Compound  Symmetry  Case  Functional  Remark  Result  measured
Pb₂CGe  #156  -  LDA  -  D(E) averaged from about 0.2 eV below to about 0.2 eV above EF 0.314 states/eV per atom  -
HfTi₂ intermetallic  #12  +2.4% uniaxial strain along [001]  LDA  -  D(E) averaged from about 0.2 eV below to about 0.2 eV above EF 1.168 states/eV per atom  -
gallium aluminum antimonide (GaAlSb₂)  #12  -  r²SCAN  -  D(E) averaged from about 0.2 eV below to about 0.2 eV above EF 0.323 states/eV per atom; ⟨vF⟩ 10.56 10⁵ m/s  -
orthorhombic PtSi  -  -4.5% biaxial strain in the (001) plane, other dimensions held  GGA-PBE  -  D(E) averaged from about 0.2 eV below to about 0.2 eV above EF 0.232 states/eV per atom  -
Co7Cu  C2/m  +1% uniaxial strain along [001]  AM05  -  D(E) averaged from about 0.2 eV below to about 0.2 eV above EF 1.109 states/eV per atom; spin polarisation near the Fermi level -73.03 %; highest spin magnetic moment among all atomic sites 1.622 μ_B  -
CoFe intermetallic  #221  -  GGA-PBEsol  -  D(E) averaged from about 0.2 eV below to about 0.2 eV above EF 0.753 states/eV per atom; ⟨vF⟩ 3.319 10⁵ m/s; spin polarisation near the Fermi level -64.69 %; Voigt–Reuss–Hill shear modulus 99.13 GPa; VRH Young's modulus 258.1 GPa; highest spin magnetic moment among all atomic sites 2.682 μ_B  ordered moment 2.9 μB (for Fe, ordered alloy, neutron diffraction and magnetometer)
ThNi₅ intermetallic  #191  +1.5% biaxial strain in the (0001) plane  GGA-PBEsol  -  D(E) averaged from about 0.2 eV below to about 0.2 eV above EF 1.091 states/eV per atom; spin polarisation near the Fermi level -22.19 %; highest spin magnetic moment among all atomic sites 0.259 μ_B; strain energy Es 6.224 meV/atom; mean in-plane stress σ∥ (positive = tensile) 4.653 GPa  -
TiNbAl₆ intermetallic  #12  -3.6% biaxial strain in the (100) plane  GGA-PBE  -  D(E) averaged from about 0.2 eV below to about 0.2 eV above EF 0.279 states/eV per atom; strain energy Es 41.32 meV/atom; mean in-plane stress σ∥ (positive = tensile) -12.55 GPa  -
titanium palladium gallium boride (Ti₃Pd₃Ga₂B)  #38  -  GGA-PBEsol  -  D(E) averaged from about 0.2 eV below to about 0.2 eV above EF 0.682 states/eV per atom  -
monoclinic CoGe  -  -  GGA-PBE  -  D(E) averaged from about 0.2 eV below to about 0.2 eV above EF 0.533 states/eV per atom  -
NiAsSe3  C2/m  +4.5% shear strain between [100] and [010]  rev-vdW-DF2  -  D(E) averaged from about 0.2 eV below to about 0.2 eV above EF 0.594 states/eV per atom; strain energy Es 1.060 meV/atom; shear stress 0.340 GPa  -
magnesium lanthanum titanium oxide (MgLaTiO₄)  #107  -  TPSS  -  D(E) averaged from about 0.2 eV below to about 0.2 eV above EF 0.108 states/eV per atom; spin polarisation near the Fermi level 96.39 %; highest spin magnetic moment among all atomic sites 0.931 μ_B  -
SrCdSn₂ intermetallic  #38  on the lattice of CaCdSn2  GGA-PBEsol  -  D(E) averaged from about 0.2 eV below to about 0.2 eV above EF 0.374 states/eV per atom; ⟨vF⟩ 6.815 10⁵ m/s  -
titanium tantalum germanide (TiTaGe₂)  #123  -  SCAN  -  D(E) averaged from about 0.2 eV below to about 0.2 eV above EF 0.756 states/eV per atom; ⟨vF⟩ 4.289 10⁵ m/s  -
SbB₄As₅  #160  -  GFN1-xTB (tight binding)  -  D(E) averaged from about 0.2 eV below to about 0.2 eV above EF 0.152 states/eV per atom  -
MoAg intermetallic  #51  on the lattice of MoIr  GGA-PBEsol  -  D(E) averaged from about 0.2 eV below to about 0.2 eV above EF 0.695 states/eV per atom; ⟨vF⟩ 4.563 10⁵ m/s; ħω_p (directional average) 5.754 eV; directionally averaged resistivity–mean free path product 8.352 10⁻¹⁶ Ω m²  -
Ni  -  -  SCAN  -  D(E) averaged from about 0.2 eV below to about 0.2 eV above EF 1.131 states/eV per atom; ⟨vF⟩ 3.790 10⁵ m/s; spin polarisation near the Fermi level -75.54 %; highest spin magnetic moment among all atomic sites 0.847 μ_B  ordered moment 0.62 μB (for Ni, neutron scattering)
Pd  Fm-3m  -  GGA-PBE  -  D(E) averaged from about 0.2 eV below to about 0.2 eV above EF 2.230 states/eV per atom; ⟨vF⟩ 2.753 10⁵ m/s; Voigt–Reuss–Hill shear modulus 43.19 GPa; VRH Young's modulus 119.3 GPa; C11 200.1 GPa; C12 151.7 GPa  shear modulus 43 GPa (polycrystal), Young's modulus 117 GPa (99.5% purity), C11 224 GPa (single crystal, 298 K), C12 171 GPa (fcc, single crystal)
ruthenium platinum indium antimonide (RuPtInSb)  #8  -  GGA-PBE  -  D(E) averaged from about 0.2 eV below to about 0.2 eV above EF 0.480 states/eV per atom  -
V₆BC₃  #38  on the lattice of Nb6BC3  GGA-PBEsol  -  D(E) averaged from about 0.2 eV below to about 0.2 eV above EF 0.596 states/eV per atom  -
Mn₃Al intermetallic  #139  -2% biaxial strain in the (001) plane  GGA-PBE  -  D(E) averaged from about 0.2 eV below to about 0.2 eV above EF 0.965 states/eV per atom; ⟨vF⟩ 2.622 10⁵ m/s; spin polarisation near the Fermi level -45.47 %; highest spin magnetic moment among all atomic sites 2.385 μ_B  -
Se  #12  -  LDA  doubtful  D(E) averaged from about 0.2 eV below to about 0.2 eV above EF 0.172 states/eV per atom  -
niobium tungsten oxide (NbWO₄)  #65  +0.8% uniaxial strain along [010]  GGA-PBEsol  -  D(E) averaged from about 0.2 eV below to about 0.2 eV above EF 0.481 states/eV per atom; strain energy Es 1.079 meV/atom; σ_uniaxial (tensile > 0) 4.229 GPa  -
thorium palladium germanide (ThPd₂Ge₂)  #139  -  r²SCAN  -  D(E) averaged from about 0.2 eV below to about 0.2 eV above EF 0.415 states/eV per atom  -
AlCo intermetallic  #221  on the lattice of HfCo  rev-vdW-DF2  -  D(E) averaged from about 0.2 eV below to about 0.2 eV above EF 0.704 states/eV per atom; ⟨vF⟩ 2.793 10⁵ m/s; spin polarisation near the Fermi level 40.19 %; highest spin magnetic moment among all atomic sites 0.212 μ_B  -
In₂PSb  #160  -  LDA  doubtful  D(E) averaged from about 0.2 eV below to about 0.2 eV above EF 0.071 states/eV per atom  -
Al2Cu  P4/mmm  -  GGA-PBE  -  D(E) averaged from about 0.2 eV below to about 0.2 eV above EF 0.301 states/eV per atom; ⟨vF⟩ 10.63 10⁵ m/s; total-energy difference E − E_I4/mcm 131.5 meV/atom  -
WC-type NbN  #187  -0.8% biaxial strain in the (0001) plane  GGA-PBE  -  D(E) averaged from about 0.2 eV below to about 0.2 eV above EF 0.108 states/eV per atom; strain energy Es 3.306 meV/atom; mean in-plane stress σ∥ (positive = tensile) -6.021 GPa  -
HgGaSn2O6  R3  -  r²SCAN  -  D(E) averaged from about 0.2 eV below to about 0.2 eV above EF 0.108 states/eV per atom  -
CoNi₂Cu intermetallic  #99  -3% biaxial strain in the (001) plane, other dimensions held  GGA-PBE  -  D(E) averaged from about 0.2 eV below to about 0.2 eV above EF 1.047 states/eV per atom; ⟨vF⟩ 2.710 10⁵ m/s; spin polarisation near the Fermi level -60.23 %; highest spin magnetic moment among all atomic sites 1.638 μ_B; strain energy Es 27.20 meV/atom; mean in-plane stress σ∥ (positive = tensile) -14.17 GPa  -
MoWP₂Br₂  #187  -  rev-vdW-DF2  -  D(E) averaged from about 0.2 eV below to about 0.2 eV above EF 0.989 states/eV per atom  -
CaMnFeBi₂ intermetallic  #119  -  GGA-PBE  -  D(E) averaged from about 0.2 eV below to about 0.2 eV above EF 0.756 states/eV per atom; spin polarisation near the Fermi level 18.87 %; highest spin magnetic moment among all atomic sites 2.806 μ_B  -